First-principles data

* MnS in Cmc21, +1.5% uniaxial strain along [100]: PET-OMat-S+D3(BJ) (machine-learned potential) average volume per atom 22 Å^3/atom; vs experiment: unstrained MnS (F-43m): volume = 21.95 Å³/atom (diffraction)
* trigonal CdZnO2 (cadmium zinc oxide) in P3m1, +2% strain applied along the [0001] axis: PET-OMat-S+D3(BJ) (machine-learned potential) average volume per atom 14 Å^3/atom
* tetragonal intermetallic TaTiAl2 in I4/mmm: WC average volume per atom 16 Å^3/atom
* tetragonal Nb2AlCN2 in I4mm: DFT-PBEsol average volume per atom 10 Å^3/atom
* Ta3AlC2 MAX phase, -0.75% isotropic strain within the (10-10) plane: SevenNet-0 (machine-learned potential) average volume per atom 13 Å^3/atom; vs experiment: unstrained Ta3AlC2 (P63/mmc): volume = 13.32 Å³/atom (293 K, diffraction)
* hexagonal intermetallic RuCuAl6 in P-6m2: DFT (LDA) average volume per atom 15 Å^3/atom
* orthorhombic In6AlGaS8 (indium aluminum gallium sulfide) in Amm2, +2.4% isotropic strain within the (010) plane: DFT-PBE average volume per atom 28 Å^3/atom
* tetragonal Mg2SnSiAs4 in I-4, -1% isotropic strain within the (110) plane: PET-OMAD-S (machine-learned potential) average volume per atom 25 Å^3/atom